Simulation summary

(11-20) rhombohedral AuCoIn₂Sb₂ surface (R-3m, rhombohedral), 8.9 Å film by HSE06 → calculated band gap 0.00 eV
(110) monoclinic Ba₂O₇V₂ surface (C2/m, monoclinic), 18.5 Å film by HSE06 → calculated band gap 5.06 eV; vs experiment: bulk Ba2O7V2 (P-1): band gap 3.09 eV (powder, UV-visible absorption edge)
monoclinic ClF₂GeRb (P2₁/m, monoclinic) by HSE06 → calculated band gap 4.82 eV
monoclinic AsO₄Sc (P2₁/c, monoclinic) by HSE06 → calculated band gap 3.80 eV
TaW5 (C2/m) by r2SCAN+SOC → calculated band gap 0.00 eV
Nb2CoSi2 (C2/m), (010) surface, 7.3 Å film by PBEsol → calculated band gap 0.00 eV
(101) tetragonal Ba₂GaPdRh surface (P4/nmm, tetragonal), 8.5 Å film by HSE12 → calculated band gap 0.00 eV
Ti2TaAl3 (Cmmm), (010) surface, 11.9 Å film by HSE06 → calculated band gap 0.00 eV
monoclinic AgFe₂Pd₆ (C2/m, monoclinic) by HSE06 → calculated band gap 0.00 eV
rhombohedral AcBrFI (R3m, rhombohedral), two-dimensional structure, 2 layers by TASK → calculated band gap 5.18 eV
Cd3S2Te (Imm2), (100) surface, 4.3 Å film by HISS+SOC → calculated band gap 3.31 eV
(001) monoclinic AlNbO₄ surface (P2/c, monoclinic), 12.2 Å film by HSE06 → calculated band gap 4.39 eV